Calculated properties

Task: estimate the r2SCAN meta-GGA result for the strontium iridium oxide Sr2IrO4 (I4/mmm) (at 1.5 gigapascals).
Answer: computed bandgap energy 0.00 eV
In experiments on Sr2IrO4 (I41/acd) at ambient pressure, the band gap is 0.62 eV (charge gap).

Q: What does rVV10 give for the Cd-Hg compound CdHg2 (P6/mmm)?
A: The electronic DOS in a window of about ±0.2 eV centered on the Fermi energy is 0.325 states/eV per atom.

Q: What does DFT (PBEsol) give for HgSeTeZn (R3m)?
A: The ΔEf is -0.29 eV/atom.

Task: estimate the r²SCAN+D3(BJ) result for AsIn4P3 (Cm).
Answer: ΔEf -0.36 eV/atom

Q: What does DFT (PBE) give for KNbSe3 (R3m) (remark: doubtful: the cell is unstable against strain in DFT)?
A: The c11 is 60.84 GPa, the c12 is 32.48 GPa, the c13 is 21.41 GPa, the c33 is 50.81 GPa and the c44 is -7.03 GPa.

Task: estimate the r2SCAN meta-GGA result for HfSi3C4 (P3m1).
Answer: average volume per atom 11.6 Å³ per atom

Q: What does WC give for 21R-SiC (R3m) (+1.6% biaxial strain in the (10-10) plane, other dimensions held)?
A: The electron effective mass m* is 0.45 mₑ.
When unstrained SiC (phase not stated) is measured, the electron mass is 0.6 m_e.

Task: estimate the rSCAN result for the Ni-Al compound NiAl7 (Cmmm) (remark: doubtful: the k-mesh, or the interpolation on it, may be too coarse).
Answer: electronic DOS in a window of about ±0.2 eV centered on the Fermi energy 0.363 states/eV per atom

Q: What does DFT (PBE) give for the strontium manganese silicide Sr3Mn6Si2 (I-42m)?
A: The computed band gap on the k-point mesh, which may exceed the true gap (0 if below 0.1 eV) is 0.00 eV.

Q: What does GW (G₀W₀@PBE) give for the magnesium zinc oxide MgZnO2 (P3m1)?
A: The computed smallest valence-to-conduction band gap at the same k-point is 3.453 eV.
Experimentally, MgZnO2 (alloy, P63mc) has a band gap of 4.5 eV (film).

Task: estimate the DFT-LDA result for the rubidium tantalum niobium oxide Rb2TaNbO6 (Pm) (in the unit cell of K2TaNbO6) (remark: doubtful).
Answer: hole eff. mass (directional harmonic avg.) 1.403 mₑ

Task: estimate the DFT (PBEsol) result for the calcium magnesium germanide CaMgGe (F-43m).
Answer: ΔEf -0.51 eV/atom

Q: What does MACE-MPA-0 (machine-learned potential) give for Sc2NbVAl4Sb4 (C222) (+0.8% biaxial strain in the (010) plane)?
A: The ΔE vs. the undeformed cell is 1.296 meV atom⁻¹ and the average in-plane normal stress (+ tensile, − compressive) is 1.288 GPa.

Task: estimate the PBEsol+U result for the cobalt tungsten molybdenum oxide Co2WMoO8 (P2) ([100] axis strained uniaxially by -2.4%).
Answer: largest atomic spin magnetic moment 2.684 Bohr magnetons

Task: estimate the r2SCAN meta-GGA result for Ca3Os2MnO9 (Cmcm).
Answer: largest atomic spin magnetic moment 4.210 Bohr magnetons

Task: estimate the DFT (PBE) result for the magnesium zinc oxide Mg5Zn3O8 (R3m) (biaxially strained by +0.5% in the (0001) plane).
Answer: lattice parameter a 3.027 Å, length of lattice vector c 60.19 Å, theoretical density 4.647 g/cm^3, mean nearest-neighbor separation 2.143 Å, shortest bond length from O to its first coordination sphere 2.112 Å and distance from O to its farthest first-shell neighbor 2.207 Å